Calculated properties

We ran WC on tetragonal ordered Hf0.25Zr0.25Ti0.5N (I-4m2, No. 119) and found that its DOS within ~0.4 eV of E_F is 0.410 states/eV per atom.

When the orthorhombic PdNiSi2 (100) surface (Pmn2_1, No. 31) (6.8 Å slab) is calculated with GGA-PBEsol, the work function φ is 4.71 eV.

When the (111) surface of L12 Fe3Pd (Pm-3m) (6.5 Å film) is calculated with revPBE, the DOS within ~0.2 eV of E_F is 1.367 states/eV per atom, the spin polarisation in the vicinity of the Fermi level is -67.83 % and the maximum site-projected spin moment is 2.923 μB.

When the tetragonal MgMnGe (001) surface (P4/nmm, No. 129) (19.3 Å slab) is calculated with PBE+D2, the DOS within ~0.2 eV of E_F is 0.567 states/eV per atom and the maximum site-projected spin moment is 2.067 μB.

We ran WC on a neutral oxygen interstitial (O_{i}) in rock-salt MgS (32-atom host supercell, Mg-rich regime) (remark: doubtful: it includes the strain energy of another functional's geometry) and found that its formation energy is -0.71 eV.

We ran DFT-LDA on a bromine-on-sulfur substitution (Br_{S}) in hexagonal HfReS2Se2 (P-6m2, No. 187) (1 out of 8) (remark: doubtful: it includes the strain energy of another functional's geometry) and found that its substitutional energy is 1.07 eV.

We ran MACE-MPA-0 (machine-learned potential) on Hf3S3TeSe2 (P31m) (remark: doubtful: it includes the strain energy of another functional's geometry) and found that its formation energy referenced to the P3m1 phases of HfSSe and HfSTe is -8.424 meV/atom.

We ran HSE06+D3(BJ)-ATM on trigonal MgSnN2 (P3m1, No. 156) and found that its calculated VBM–CBM gap is 0.76 eV. In experiments on MgSnN2 (alloy, Fm-3m), the band gap is 2.3 eV.

When L12 PdAu3 is calculated with DFT-LDA (remark: doubtful: it includes the strain energy of another functional's geometry), the formation energy per atom is -0.07 eV atom⁻¹. In the lab, PdAu3 (alloy, Fm-3m) shows a formation enthalpy of -32 kJ/mol, or -0.082 eV/atom (298 K, direct reaction calorimetry).

When face-centered cubic Rh is calculated with GGA-PBE, the Hill-averaged Poisson ratio is 0.252, the longitudinal sound velocity v_l (polycrystalline) is 6.257 km/s, the speed of sound (shear waves, polycrystal) is 3.604 km/s and the Θ_D (elastic) is 491.9 K. As measured, Rh (Fm-3m) has a Poisson's ratio of 0.26 (polycrystal, 295 K), a longitudinal speed of sound of 6190 m/s (fcc, 293 K), a transverse speed of sound of 3470 m/s and a Debye temperature of 480 K (fcc).

We ran GGA-PBEsol on tetragonal ordered Hf0.5Zr2.5N4 (I-4, No. 82) and found that its D_calc is 5.715 g/cm³, its average nearest-neighbor distance is 2.054 Å, its a-axis length is 7.601 Å, its unit-cell parameter c is 7.511 Å, its mean Hf–neighbor distance (4 nearest neighbors) is 2.045 Å and its mean Zr–neighbor distance (4 nearest neighbors) is 2.063 Å.

When Cs6OBrCl3 (R-3c) is calculated with GGA-PBEsol, the bulk modulus K is 12 GPa.

When the cubic Li2AgAl (110) surface (F-43m, No. 216) (11.0 Å slab) is calculated with PBE+D4, the work function φ is 3.80 eV.

We ran rev-vdW-DF2 on monoclinic ordered SnS0.5Se1.5 (P2_1/m, No. 11) and found that its volume is 25.5 Å^3/atom.

We ran GGA-PBEsol on the (11-20) surface of wurtzite ZnS (P63mc) (5.7 Å film) and found that its γ_surf is 0.52 J/m2.

When monoclinic LaYCo4Au4As4 (Pm, No. 6) is calculated with AM05, the calculated VBM–CBM gap is 0.00 eV.